First-principles data

RbK2Bi in Fm-3m by r2SCAN+rVV10 => density ρ 3.89 g cm⁻³, E_compound − E_competing phases -19 meV atom⁻¹, cohesive energy (E_coh) 1.83 eV per atom
ScNi in Pm-3m by r2SCAN => volume per atom 15.6 A^3/atom [experiment: volume = 15.94 Å³/atom (diffraction)]
Ce2MnN3 in Immm by r2SCAN => largest atom-resolved magnetic moment 2.58 Bohr magnetons, magnetic polarization J 0.00 T, absolute DOS spin polarization at E_F 0.0 %, ferromagnetic stabilization energy relative to the lowest competing magnetic order -124 meV per magnetic atom
tetragonal Al1 Cs1 H4 in I4₁/amd, #141 by r2SCAN => volume per atom 19.0 A^3/atom
R-Nb₂O₅ in C2/m, #12 by r2SCAN+rVV10 => E_form -2.90 eV per atom [experiment: Nb2O5 (phase not stated): formation enthalpy = -1940 kJ/mol (298 K)]
orthorhombic Nb1 O5 V1 in Cmcm, #63 by r2SCAN+rVV10 => m_e* 0.65 m0
tetragonal Lu1 Sb1 Te1 in P4/nmm, #129 by r2SCAN+rVV10 => E_form -1.13 eV per atom
hexagonal As1 Be1 Sc1 in P6₃/mmc, #194 by r2SCAN => density ρ 4.73 g cm⁻³, cohesive energy (E_coh) 4.38 eV per atom, N(E_F) 0.201 per eV per atom